Computed values

crystal & symmetry & system & method & remark & result & experiment \\
\hline
GeSi$_5$ & P2/m & neutral interstitial hydrogen atom, simulation box of 24 atoms & PBEsol & - & computed widest gap near the Fermi level 0.306 eV; computed gap between filled and empty levels 0.000 eV & - \\
Li2TaNbO6 & R3 & - & RPBE & - & computed widest gap near the Fermi level 3.465 eV; computed gap between filled and empty levels 3.465 eV & - \\
SiGe & Imm2 & neutral Ge-on-Si antisite, under -1.2% of biaxial strain in the (110) plane, 32-atom cell & HSE06@PBE & - & computed widest gap near the Fermi level 0.965 eV; computed gap between filled and empty levels 0.965 eV & Si0.5Ge0.5 (alloy, amorphous): optical gap = 1.43 eV (film, hydrogenated a-Si,Ge:H, about 50 at.% Ge, magnetron sputtered, Tauc plot) \\
BiSbTe3 & P1 & neutral Te vacancy (site 9 of 9), 30-atom cell & r2SCANh & - & computed widest gap near the Fermi level 0.712 eV; computed gap between filled and empty levels 0.712 eV & - \\
InAlP$_2$ & P3m1 & - & HSEsol & - & computed widest gap near the Fermi level 2.119 eV; computed gap between filled and empty levels 2.119 eV & Al0.5In0.5P (alloy, F-43m): smallest direct gap = 2.69 eV (film, 5 K) \\
Mg$_4$S$_2$SeTe & P3m1 & neutral magnesium-site vacancy (next to 3 S and 1 Se), simulation box of 32 atoms & PBE & doubtful: the moment doesn't fit the electron count, so bands are partly filled on this k-mesh & computed widest gap near the Fermi level 1.945 eV; computed gap between filled and empty levels 0.000 eV & - \\
GaAl$_4$P$_5$ & Cm & neutral phosphorus-site vacancy (site 2 of 5), simulation box of 30 atoms & PBE0 & - & computed widest gap near the Fermi level 1.242 eV; computed gap between filled and empty levels 1.153 eV; net spin moment of the cell 1 μB; largest spin moment on one atom 0.172 μB & - \\
SnGeSi$_2$O$_8$ & Cmm2 & neutral silicon-site vacancy (site 2 of 2), simulation box of 24 atoms & mBJ & - & computed widest gap near the Fermi level 1.452 eV; computed gap between filled and empty levels 0.000 eV & - \\
GaAl$_3$O$_6$ & R3 & neutral oxygen-site vacancy (site 2 of 2), simulation box of 40 atoms & PBE & - & computed widest gap near the Fermi level 2.798 eV; computed gap between filled and empty levels 2.798 eV & GaAl3O6 (alloy, R-3c): band gap = 7.88 eV (film, XPS energy-loss onset) \\
WMoTe4 & - & Sb substituting for Te (next to 2 Mo and 1 W) in a sheet, 1 in 24 & r2SCAN & - & computed widest gap near the Fermi level 1.083 eV; computed gap between filled and empty levels 0.000 eV & - \\
A-lanthanum sesquioxide & - & neutral oxygen-site vacancy (6-fold site), simulation box of 30 atoms & HSE06@PBE & - & computed widest gap near the Fermi level 4.038 eV; computed gap between filled and empty levels 1.150 eV & undoped La2O3 (P-3m1): band gap = 5.4 eV (single crystal, optical absorption edge) \\
hafnium trisulphide & P2$_1$/m & (001) biaxial strain, ε$_∥$ = +1.5% & r2SCAN0 & - & computed widest gap near the Fermi level 2.981 eV; computed gap between filled and empty levels 2.981 eV & unstrained HfS3 (ZrSe3 type, P21/m): optical gap = 1.95 eV (diffuse reflectance spectroscopy) \\
SrCaSTe & R3m & neutral Sr-on-Ca antisite, 28-atom cell & r2SCAN+D4 & - & computed widest gap near the Fermi level 1.910 eV; computed gap between filled and empty levels 1.910 eV & - \\
SiO2 & Fddd & - & r2SCAN+D3(BJ) & - & computed widest gap near the Fermi level 6.390 eV; computed gap between filled and empty levels 6.390 eV & SiO2 (quartz, P3121): band gap = 9.0 eV (approximate) \\
Y$_2$TaNbO$_8$ & C2 & hafnium-on-yttrium substitution (site 2 of 2), on 1 of 4 sublattice sites & r2SCAN & - & computed widest gap near the Fermi level 3.279 eV; computed gap between filled and empty levels 0.502 eV & - \\
In$_3$AlP$_4$ & P$\bar{4}$2m & zinc-on-aluminum substitution, -2.4% (001) epitaxial strain, dopant fraction 1/4 & PBEsol & - & computed widest gap near the Fermi level 1.152 eV; computed gap between filled and empty levels 0.000 eV & In3AlP4 (alloy, P63mc): band gap = 2.05 eV (nanostructure, 300 K, cathodoluminescence) \\
Ba2LaTaO6 & R-3 & - & HSE06@PBE & - & computed widest gap near the Fermi level 5.441 eV; computed gap between filled and empty levels 5.441 eV & - \\
Ge$_2$SiN$_4$ & I$\bar{4}$2d & - & HSE06@PBE & - & computed widest gap near the Fermi level 4.144 eV; computed gap between filled and empty levels 4.144 eV & - \\
GaAl$_3$As$_4$ & R3m & lead-on-aluminum substitution (site 3 of 3), on 1 of 12 sublattice sites & r2SCAN & doubtful & computed widest gap near the Fermi level 0.627 eV & undoped Ga0.25Al0.75As (alloy, F-43m): band gap = 2.0 eV (300 K, indirect, Schottky barrier photoresponse) \\
Al2AsSb & C222 & - & PBE & - & computed widest gap near the Fermi level 1.217 eV; computed gap between filled and empty levels 1.217 eV & - \\
GaB5As6 & Cm & - & PBE0@PBE & - & computed widest gap near the Fermi level 1.812 eV; computed gap between filled and empty levels 1.812 eV & - \\
ZrSeF$_2$ & P4/mmm & - & HSE06@PBE & - & computed widest gap near the Fermi level 1.776 eV; computed gap between filled and empty levels 1.776 eV & - \\
ZnLa$_2$TiO$_6$ & R$\bar{3}$ & neutral lanthanum-site vacancy, simulation box of 30 atoms & HSE06 & doubtful: the moment doesn't fit the electron count, so bands are partly filled on this k-mesh & computed widest gap near the Fermi level 3.444 eV; computed gap between filled and empty levels 0.000 eV; net spin moment of the cell 1.5 μB; largest spin moment on one atom 0.422 μB & undoped ZnLa2TiO6 (P21/c): band gap = 3.9 eV (powder, diffuse reflectance) \\
GeSi9 & R3m & Al substituting for Si (site 4 of 9), 1 in 36 & HSEsol & - & computed widest gap near the Fermi level 0.803 eV; computed gap between filled and empty levels 0.000 eV & - \\
InAlS$_3$ & R$\bar{3}$ & - & r2SCAN & - & computed widest gap near the Fermi level 2.152 eV; computed gap between filled and empty levels 2.152 eV & - \\
r-boron nitride & R3m & neutral boron-site vacancy, simulation box of 32 atoms & rev-vdW-DF2 & - & computed widest gap near the Fermi level 2.611 eV; computed gap between filled and empty levels 0.000 eV & undoped BN (3-layer polytype, R3m): optical gap = 5.95 eV (8 K, micro-photoluminescence) \\
W$_4$S$_7$Se & P3m1 & arsenic-on-selenium substitution, on 1 of 4 sublattice sites & LDA & - & computed widest gap near the Fermi level 0.633 eV; computed gap between filled and empty levels 0.000 eV & - \\
GeSi$_5$N$_8$ & I$\bar{4}$ & carbon-on-nitrogen substitution (next to 1 Ge and 2 Si), 6.25% C substitution & PBE0@PBE & doubtful & computed widest gap near the Fermi level 2.976 eV & - \\
Mg$_5$ZnO$_6$ & Cmmm & copper-on-magnesium substitution (site 3 of 3), on 1 of 20 sublattice sites & PW91 & - & computed widest gap near the Fermi level 2.119 eV; computed gap between filled and empty levels 0.208 eV & - \\
BiSb3Se2Te4 & P1 & neutral Sb vacancy (site 2 of 3), 30-atom cell & PBE+D3(BJ) & - & computed widest gap near the Fermi level 0.287 eV; computed gap between filled and empty levels 0.000 eV & - \\
wurtzite gallium mononitride & - & antimony-on-gallium substitution, +0.75% (0001) epitaxial strain, dopant fraction 1/18 & HSE06@PBE & - & computed widest gap near the Fermi level 1.654 eV; computed gap between filled and empty levels 1.041 eV & undoped GaN (wurtzite, P63mc): band gap = 3.4 eV (optical) \\
SnSi$_4$Ge$_5$ & Cm & - & PBEsol & - & computed widest gap near the Fermi level 0.228 eV; computed gap between filled and empty levels 0.228 eV & - \\